Computed values

DFT (r2SCAN) run on hexagonal ordered Ti₀.₅Zr₀.₅N (P-6m2) finished: formation energy from the elements = -1.80 eV atom⁻¹
DFT (r2SCAN) run on tetragonal WGd₂O₆ (I-42m) finished: formation energy from the elements = -3.16 eV atom⁻¹; vs measured: WGd2O6 (C2/c): formation enthalpy = -2824 kJ/mol
rVV10 run on C6H6N4O2 (P-1), at 2 GPa finished: cell volume per atom = 8.4 Å³ per atom; vs measured: C6H6N4O2 (P-1) at ambient pressure: volume = 9.31 Å³/atom (153 K, diffraction)
DFT (r2SCAN) run on tetragonal In₄GeBi₂Te (I-42m) finished: cell volume per atom = 35.6 Å³ per atom
WC run on Au2CuIn4 (R-3m), on the lattice of Au2CuSn4 finished: D(E) averaged from about 0.2 eV below to about 0.2 eV above E_F = 0.394 states/eV per atom
MACE-MPA-0 (machine-learned potential) run on tetragonal GaAlIr₂Fe₂Ti₂ (P-4m2) finished: K_0 = 200 GPa
DFT (r2SCAN) run on orthorhombic Sn₃PdRh₂La₂ (Amm2), (001) biaxial strain, ε = +2% finished: D(E) averaged from about 0.2 eV below to about 0.2 eV above E_F = 0.671 states/eV per atom, strain-induced change in total energy = 5.845 meV/atom, average in-plane stress (σ_xx + σ_yy)/2 (tensile > 0) = 1.851 GPa
SevenNet-0 (machine-learned potential) run on rhombohedral In₃Mg₂ (R-3m), (11-20) biaxial strain, ε = -1.5% finished: strain-induced change in total energy = 0.947 meV/atom, average in-plane stress (σ_xx + σ_yy)/2 (tensile > 0) = -0.409 GPa
rev-vdW-DF2 run on hexagonal PtTiSi (P6₃mc) (remark: doubtful: it includes the strain energy of another functional's geometry) finished: formation energy from the elements = -0.92 eV atom⁻¹
PBEsol+D3(BJ) run on tetragonal GaO (P4₁2₁2) finished: calculated E_g (direct) = 3.637 eV
PET-OMat-S (machine-learned potential) run on hexagonal CuScGe (P6₃/mmc) finished: formation energy from the elements = -0.61 eV atom⁻¹
DFT (PBEsol) run on NaLi3PtO4 (Cm), Cm order with 58% unlike pairs finished: D(E) averaged from about 0.4 eV below to about 0.4 eV above E_F = 0.712 states/eV per atom